First-principles data

When an ultrathin sheet of W2MoTe2SSe3 (-1.5% biaxial strain in its plane) is calculated with HSE06@PBE (remark: doubtful), the electron affinity χ is 3.1 eV. When In3AlN4 [Pm] (-1.5% biaxial strain in the (001) plane) is calculated with r²SCAN, the lattice parameter a is 5.474 Å, the unit-cell parameter b is 3.366 Å, the lattice parameter c is 6.049 Å, the mass per unit volume is 6.369 g cm⁻³, the average nearest-neighbor distance is 2.011 Å and the minimum first-shell distance around N is 1.870 Å. When GeSi5N8 [I-4] is calculated with GFN1-xTB (tight binding), the electron effective mass m* is 1.13 m₀. We ran MACE-MPA-0+D3(BJ) (machine-learned potential) on antiperovskite Ca3SnO (+0.75% biaxial strain in the (001) plane) and found that its cell volume per atom is 22 Å3/atom. In experiments on unstrained Ca3SnO (Pm-3m), the volume is 22.59 Å³/atom (diffraction). When TaSbO5 [P2/m] is calculated with MACE-MPA-0 (machine-learned potential), the cell volume per atom is 13 Å3/atom. When LaScO3 [P3m1] (at 4.5 GPa) is calculated with PBEsol, the cell volume per atom is 13 Å3/atom. In the lab, LaScO3 (Pnma) at ambient pressure shows a volume of 13.31 Å³/atom (diffraction). When PtNiCu2Al4 [Pmmm] is calculated with PBE, the average DOS within approximately ±0.2 eV of the Fermi level is 0.239 states/eV per atom, the G_Hill is 64.17 GPa and the Young's modulus E in the Hill approximation is 169.0 GPa. We ran PBE on Cr3SiO8 [Pmmm] and found that its maximum first-shell bond length around oxygen is 1.977 Å. We ran PBEsol on Cd2SeTe [Pmn2_1] and found that its cell volume per atom is 31 Å3/atom. When GaAlP2 [R3m] (on the lattice of GaAlAs2) is calculated with PET-MAD-S 1.6 (machine-learned potential), the lowest optical phonon frequency at Γ (imaginary shown as negative) is 101.9 cm^-1. We ran PBE+D3(BJ) on BaSr2MgGe2O8 [P-3m1] (-3% biaxial strain in the (0001) plane) (remark: doubtful) and found that its hole eff. mass (directional harmonic avg.) is 1.461 m₀. We ran PBE on AsTaO4 [Cmmm] (started as P-1) and found that its energy difference ΔE with respect to the Cmmm phase is 0.00 meV/atom. When zinc-blende ZnSe [F-43m] is calculated with PBE0, the calculated bandgap energy is 2.8 eV. When ZnSe (F-43m) is measured, the band gap is 2.6 eV (300 K). When AuCuCd2Pb2 [F222] (-1.5% uniaxial strain along [001]) is calculated with PBE (remark: doubtful), the mean ε_trans is 0.550 %. We ran PET-OMat-S+D3(BJ) (machine-learned potential) on Cs2Cd3N2Se [P6/mmm] and found that its cell volume per atom is 36 Å3/atom. When Pb2GeSn [P3m1] is calculated with PBE, the cell volume per atom is 37 Å3/atom.